tetradymite-type Sb2Te2Se (R-3m) was studied in HSE06, where its computed electronic band gap equals 0.39 eV. In the lab, Sb2Te2Se (R-3m) shows a band gap of 0.34 eV (296 K, optical transmission).